First-principles data

Task: estimate the GGA-PBEsol result for Ru2PtAl4 (R-3m) (remark: without LO-TO splitting).
Answer: maximum zone-center phonon frequency (no LO-TO splitting) 363 1/cm

Q: What does GGA-PBEsol give for CsAgBr2I (I4/mmm)?
A: The E_f is -1.02 eV per atom.

Q: What does r2SCAN meta-GGA give for Al6TeO12 (R-3)?
A: The hole effective mass (harmonic mean over directions) is 1.162 m₀.

Task: estimate the HSE06 hybrid DFT result for Zn2HgP6F6 (C2/m).
Answer: calculated electronic band gap 1.57 eV

Q: What does PET-MAD-S 1.6 (machine-learned potential) give for InAl3P2As2 (Cmm2)?
A: The cell volume per atom is 22.9 Å³/atom.

Q: What does r2SCAN meta-GGA give for barium iridium platinum oxide (Ba2IrPtO6) (P-3m1)?
A: The density of states N(E) averaged over approximately EF ± 0.2 eV is 0.909 states/eV per atom.

Q: What does SevenNet-0 (machine-learned potential) give for the W-Co-Cu-Al compound W2CoCuAl4 (R-3m)?
A: The c11 is 159.7 GPa, the c12 is 129.4 GPa, the c13 is 122.2 GPa, the c33 is 196.1 GPa and the c44 is 10.63 GPa.

Task: estimate the SevenNet-0 (machine-learned potential) result for yttrium zirconium sulfide (Y2Zr2S7) (Fd-3m).
Answer: GH 24.90 GPa, polycrystalline Young's modulus (Hill) 67.48 GPa, c11 127.9 GPa, c12 52.52 GPa, c44 18.75 GPa and polycrystalline Poisson's ratio ν (Hill average) 0.355

Task: estimate the N12 result for Cs4CrGeBr12 (R-3m) (-1.5% uniaxial strain along [0001]).
Answer: magnetic moment 0.12 μ_B/atom

Q: What does r2SCAN meta-GGA give for the Zr-Ir-Cu-In compound ZrIrCuIn (F-43m)?
A: The E_f is -0.51 eV per atom.

Q: What does PBE0 give for As4GeS8 (F-43m) (at p = 1.5 GPa)?
A: The calculated lowest direct bandgap is 2.838 eV and the median optical excitation energy is 5.152 eV.

Q: What does EAM (force field) give for the Mo-Ni compound Mo2Ni7 (C2/m) (remark: doubtful: it relaxed to a cell whose proportions differ from the given one's by over 8%)?
A: The GH is 60.79 GPa, the polycrystalline Young's modulus (Hill) is 160.7 GPa, the polycrystalline Poisson's ratio ν (Hill average) is 0.322, the aggregate compressional wave velocity VP is 5.038 km/s, the transverse sound velocity vt of the polycrystalline aggregate is 2.582 km/s and the Debye temperature ΘD from the average sound velocity is 374.1 K.

Q: What does PET-OMat-S (machine-learned potential) give for the Nb-Ag compound Nb5Ag3 (C2/m) (remark: without LO-TO splitting)?
A: The maximum zone-center phonon frequency (no LO-TO splitting) is 222 1/cm.

Task: estimate the rev-vdW-DF2 result for palladium tin selenide (PdSnSe3) (C2/m).
Answer: cell volume per atom 26.4 Å³/atom

Experiment gives C5H6O2 (P21/c) at ambient pressure a volume of 9.14 Å³/atom (163 K, diffraction).
Task: estimate the PET-OMAD-S+D3(BJ) (machine-learned potential) result for C5H6O2 (P21/c) (at p = 4.5 GPa).
Answer: cell volume per atom 6.9 Å³/atom

Task: estimate the r2SCAN meta-GGA result for Hf3NbCN2 (Imm2) (uniaxially strained by +1% along [001]).
Answer: calculated electronic band gap 0.00 eV